Simulation summary

Crystal	Space group	System	Method	Remark	Result	expt.
ordered Ga₀.₅Al₀.₅Bi	P3m1, #156	-	PET-OMat-S (machine-learned potential)	-	bulk modulus K 36 GPa	-
AgBi2S3Br	P21/m	+1.2% uniaxial strain along [100]	MS2	doubtful	orientationally averaged effective hole mass (harmonic average) 0.511 m_e	-
LuVGe4	F222	-	WC	doubtful: it includes the strain energy of another functional's geometry	enthalpy of formation -0.29 eV per atom	-
wurtzite ZnO	P63mc	+2% uniaxial strain along [0001], other dimensions held	DFT-PBE	doubtful	ε∞ (isotropic average) 5.787	unstrained ZnO (P63mc): electronic permittivity = 3.7
Ge3Si3N8	R3	+1.5% biaxial strain in the (0001) plane	PET-OMat-S (machine-learned potential)	-	E(ε) − E(0) 7.181 meV/atom; avg. in-plane stress (+ = tension) 7.112 GPa	-
Ga₃AlAs₂Bi₂	Cm, #8	-	DFT-PBEsol	-	Voigt–Reuss–Hill shear modulus 28.86 GPa; VRH Young's modulus 73.24 GPa; Voigt-Reuss-Hill Poisson ratio ν_VRH 0.269; polycrystalline longitudinal sound velocity 3.837 km s⁻¹; polycrystalline shear wave velocity 2.158 km s⁻¹; Debye temperature (elastic) 238.5 K	-
zinc-blende ZnS	F4̄3m, #216	ε_biax = +2.4% in the (001) plane	DFT-PBE	without LO-TO splitting	highest phonon wavenumber at q = 0 (without LO–TO splitting) 252 cm-1	unstrained ZnS (F-43m): highest zone-centre phonon = 277 cm⁻¹ (Raman scattering at room temperature)
TaTiSi₂	Pmc2₁, #26	-	DFT-PBEsol	-	mass density 8.035 g/cm^3; ⟨dNN⟩ 2.475 Å; lattice parameter along the a axis 3.687 Å; length of lattice vector b 4.975 Å; cell parameter along the c axis 6.422 Å; average of the 7 shortest interatomic distances from the Ta site 2.619 Å	-
CdSnGe₂O₇	C2, #5	-2.4% equibiaxial strain in (001), other strain components zero	DFT (LDA)	-	orientationally averaged effective hole mass (harmonic average) 2.463 m_e; E(ε) − E(0) 12.51 meV/atom; avg. in-plane stress (+ = tension) -6.840 GPa	-
MnCoF4	P-4m2	-	PBE+U	-	magnetization M 0.00 μ_B/atom	-
Cd2SeTe	R3m	-	DFT (r2SCAN)	-	energy per atom referenced to the P3̄m1 structure -135.6 meV/atom	-
m-HfO₂	-	+4.5% equibiaxial strain in (001), other strain components zero	DFT-PBEsol	-	E(ε) − E(0) 69.45 meV/atom; avg. in-plane stress (+ = tension) 19.50 GPa	-
SnGe₆Pb	P3m1, #156	-	DFT (r2SCAN)	-	average volume per atom 26.6 Å^3/atom	-
MoReSn2S8	P3m1	+3% biaxial strain in the (0001) plane	PBE+D3(BJ)	-	average volume per atom 20.5 Å^3/atom	-
MgPb₂TeO₆	P4/mmm, #123	P4/mmm ordering, 33% unlike pairs	PET-OMat-S (machine-learned potential)	-	average volume per atom 13.5 Å^3/atom	MgPb2TeO6 (Fm-3m): volume = 12.72 Å³/atom (diffraction)
Cs₂Ba₂Cl₃I₃	Pmmm, #47	-	PET-OMAD-S+D3(BJ) (machine-learned potential)	-	average volume per atom 48.1 Å^3/atom	-